- PbGeSeTe [R3m, no. 160]: PET-MAD-S 1.6 (machine-learned potential) formation enthalpy -0.33 eV/atom
- ordered AgGaS₀.₅Te₁.₅ [C2, no. 5]: r²SCAN electron band mass 0.10 mₑ
- FrFeF₆ [R-3, no. 148]: LDA formation enthalpy -2.31 eV/atom
- ordered Hg₀.₅Cd₀.₅Se₀.₇₅Te₀.₂₅ [P-4m2, no. 115]: LDA formation enthalpy -0.34 eV/atom
- BaAgI₂Br [C2, no. 5]: PET-OMat-S (machine-learned potential) incompressibility 15 GPa
- C14 Be₂Mo [P6₃/mmc, no. 194]: PBEsol+SOC electronic DOS in a window of about ±0.4 eV centered on the Fermi energy 0.303 states/eV per atom
- ordered Ti₀.₅Zr₁.₅NbN₃ [P-6m2, no. 187]: r²SCAN formation enthalpy -1.65 eV/atom
- AlBN2 [R3m], +3% biaxial strain in the (0001) plane: PET-MAD-S 1.6 (machine-learned potential) atomic volume 8.6 Å³ per atom
- PbBe₃TeSSe₂ [Cm, no. 8]: HLE17 theoretical energy band gap 2.09 eV
- Ba3Sr3As2PBr3 [Cm], +2.4% biaxial strain in the (010) plane: HSE06 theoretical energy band gap 2.03 eV
- MgZrIrIn [F-43m, no. 216]: HSE06 theoretical minimum direct band gap 1.873 eV, hole effective mass (harmonic mean over directions) 0.522 mₑ, G_Hill 58.61 GPa, E_VRH 154.9 GPa, c11 178.0 GPa, c12 127.7 GPa
- Hf₂SnS₃Se₃ [P3m1, no. 156], +1.5% isotropic strain within the (0001) plane: rVV10 strain energy 4.565 meV atom⁻¹, mean in-plane stress σ∥ (positive = tensile) 1.940 GPa
- Ta₂Se [P4/nmm, no. 129], uniaxial strain ε = +0.8% along [100]: rVV10 lowest ω_opt(Γ) (< 0 if imaginary) 43.71 cm-1
- AlB₄P₅ [R3m, no. 160]: GFN1-xTB (tight binding) theoretical minimum direct band gap 0.636 eV
- Sc₃ZrSn₂ [P-4m2, no. 115]: r²SCAN atomic volume 23.7 Å³ per atom
- Li₂PdGa [F-43m, no. 216]: LDA formation enthalpy -0.57 eV/atom
- geikielite (MgTiO₃): PBEsol atomic volume 10.2 Å³ per atom; vs observed: volume = 10.25 Å³/atom (diffraction)
- Mg3GaO [Pm-3m]: AM05 atomic volume 15.3 Å³ per atom
- HfTi2Hg3 [P4/mmm]: HSE06 electronic DOS in a window of about ±0.2 eV centered on the Fermi energy 0.257 states/eV per atom
- BaSnF₆ [R-3m, no. 166], uniaxial strain ε = +2% along [11-20]: r²SCAN theoretical minimum direct band gap 6.110 eV
- Fe₃PbSn₂ [P6/mmm, no. 191]: HSE06 (remark: not the ground state) electronic DOS in a window of about ±0.2 eV centered on the Fermi energy 0.302 states/eV per atom, spin polarization P close to the Fermi level 3.07 %, max. atomic spin moment ms 3.032 μ_B
- ordered MoS₀.₅SeTe₀.₅ [R3m, no. 160], under biaxial strain of +2.4% in the (0001) plane, other dimensions fixed: r²SCAN+D3(BJ) (remark: without LO-TO splitting) top zone-centre optical mode 417 cm-1
- rhombohedral LaGaO₃ [R-3c, no. 167]: HSE06 theoretical minimum direct band gap 5.605 eV; vs observed: LaGaO3 (orthorhombic perovskite, Pnma): band gap = 4.4 eV
- CaLaAuCu [P3m1]: optPBE-vdW formation enthalpy -0.42 eV/atom